Simulation summary

At the r2SCAN+rVV10 level, orthorhombic Ti2NbMoS8 (No. 25) (uniaxial strain ∥ [100]: -2%) shows a mean atomic volume of 19 A^3/atom. At the rev-vdW-DF2 level, tetragonal Na2La2SbCl5 (No. 139) (at 1 GPa) shows a mean atomic volume of 32 A^3/atom. According to r2SCAN+SOC, tetragonal V5WRu4 (No. 123) has a mean atomic volume of 14 A^3/atom. At the CHGNet 0.3.0 (machine-learned potential) level, tetragonal NpBr4 (No. 141) (ε_biax = +2.25% in the (100) plane) shows a mean atomic volume of 35 A^3/atom. According to GFN1-xTB (tight binding), cubic InN (No. 216) (at 5 GPa) has a mean atomic volume of 16 A^3/atom. In experiments on InN (P63mc) at ambient pressure, the volume is 15.39 Å³/atom (diffraction). According to GGA-PBEsol, monoclinic CaSeO3 (No. 14) (ε_biax = -0.75% in the (010) plane) has a mean atomic volume of 14 A^3/atom. At the HSE06 level, rhombohedral BaAgAl2 (No. 166) shows a mean atomic volume of 27 A^3/atom. At the vdW-DF-cx level, monoclinic AuCdAlTe3 (No. 8) shows a mean atomic volume of 32 A^3/atom. At the PET-MAD-S 1.6 (machine-learned potential) level, NbW4Mo5 (P4/mmm) (+2% uniaxial strain along [001]) shows a mean atomic volume of 16 A^3/atom. According to optB88-vdW, orthorhombic MgHg4SeTe4 (No. 44) has a mean atomic volume of 34 A^3/atom. At the PET-MAD-S 1.6+D3(BJ) (machine-learned potential) level, Li7TaO6 (R3) (+0.5% biaxial strain in the (10-10) plane) shows a mean atomic volume of 9 A^3/atom. According to PET-MAD-S 1.6 (machine-learned potential), trigonal Sn7Ge7Si2 (No. 156) has a mean atomic volume of 28 A^3/atom.